First-principles data

Ni3Sb (I4/mmm), no spin; r²SCAN; formation energy per atom -0.09 eV per atom [experiment: Ni3Sb (δ, Pmmn): formation enthalpy -75.3 kJ/mol]
F6 Fe1 K1 Na2 (Fm$\bar{3}$m), bands: r2scan; r²SCAN; bandwidth W of the frontier d manifold 2.65 eV; dominant hopping parameter t for the frontier d bands 0.021 eV; on-site energy spread within the frontier d manifold 2.52 eV
F4 Hg1 Rb2 (I4/mmm); HSE; formation energy per atom -2.25 eV per atom
Ti2GeC MAX phase (P63/mmc); r²SCAN; net magnetic moment μ 0.00 μB per atom
Bi2 C4 Ni1 (P2$_1$/m); r2SCAN+rVV10; net magnetic moment μ 0.00 μB per atom
Cs2K3AgAs2 (P63/mmc); r2SCAN+rVV10; density 3.54 g/cm^3; cohesive energy 2.18 eV per atom
UAu2Bi6 (P-3m1); r²SCAN; volume 32.3 Å^3/atom
Li2 O4 Zn3 (P$\bar{4}$m2); GGA-PBEsol; net magnetic moment μ 0.00 μB per atom
Ag2 N1 O3 (I$\bar{4}$2m); optB86b-vdW; volume 15.2 Å^3/atom
Mg1 Ni4 Si1 (Cmmm); r²SCAN; formation energy per atom -0.32 eV per atom
C1 Re1 Tc2 (P$\bar{6}$m2); r²SCAN; shear modulus 206 GPa; E 521 GPa
Ho2Pd2Pb (P4/mbm); r²SCAN; volume 22.0 Å^3/atom [experiment: volume 21.76 Å³/atom (diffraction)]
Cl1 Te2 (Pnma), NSP calculation; HSEsol; volume 34.9 Å^3/atom
Se3 Ta1 Tl1 (Cmc2$_1$); HSE; computed VBM–CBM gap 0.00 eV
NiMnCl6 (R-3); r²SCAN; computed E$_g$ (direct) 0.94 eV
Cd1 O3 Po1 (Cc); GGA-PBEsol; density 8.37 g/cm^3